Computed values

At the DFT-LDA level, gamma-CuI shows an atomic volume of 26.0 Å³/atom. Experiment gives it a volume of 29.08 Å³/atom (diffraction).

According to r2SCAN meta-GGA, a sheet of Se1 Te1 Zr1 has an E$_{vac}$ − E$_{VBM}$ of 5.06 eV.

At the DFT (PBEsol) level, Al1 As1 Cd3 Ni3 [Pmm2, No. 25] (at 5 GPa) shows a first-shell Ni bond distance (max.) of 2.945 angstrom and a ΔV/V of -4.013 %.

According to DFT (PBE), rutile MgF$_2$ [P4$_2$/mnm, No. 136] (+2% biaxial strain in the (001) plane, other dimensions held) has a calculated band gap of 6.62 eV. As measured, unstrained MgF2 (P42/mnm) has a band gap of 12.4 eV (reflectance).

At the DFT (PBEsol) level, Mo1 N2 Ti3 [Imm2, No. 44] (+3% uniaxial strain along [001]) shows a density of electronic states g(E) within roughly 0.2 eV on either side of the Fermi level of 0.684 states/eV per atom, a strain energy E$_s$ of 7.318 meV/atom and a uniaxial tensile stress (negative in compression) of 6.682 GPa.

At the GW (G0W0@PBE) level, monoclinic InSe (+2.4% biaxial strain in the (001) plane) shows a calculated band gap of 0.56 eV. As measured, unstrained InSe (γ, R3m) has a band gap of 1.29 eV.

At the EAM (force field) level, NiAg [P63/mmc] shows an incompressibility of 121 GPa.

According to rev-vdW-DF2, NbMoSe4 [P-6m2] (at 6 GPa) has an a of 3.308 angstrom, a length of lattice vector c of 12.19 angstrom, a calculated density of 7.257 g cm⁻³, a ⟨d$_{NN}$⟩ of 2.547 angstrom and a mean bond length between the Nb site and its 6 nearest neighbours of 2.566 angstrom.

At the optB88-vdW level, Ca1 O3 Sn1 [Pm-3m, No. 221] (on the lattice of SrSnO3) shows an incompressibility of 118 GPa. In experiments on unstrained Ca1 O3 Sn1 (Pnma), the bulk modulus is 166 GPa (powder, ultrasonic interferometry).

According to PET-MAD-S 1.6 (machine-learned potential), VZn2Al [P4/mmm] (-2% biaxial strain in the (100) plane) has a lowest optical phonon frequency at Γ (imaginary shown as negative) of 174.7 cm⁻¹.

According to SevenNet-l3i5 (machine-learned potential), CoPt2Ni [Pmmm] has an atomic volume of 13.4 Å³/atom.

According to SevenNet-l3i5 (machine-learned potential), Cs4 F12 Nb1 Pt1 [P-3m1, No. 164] (remark: without LO-TO splitting) has a highest Γ-point phonon frequency of 622 cm⁻¹.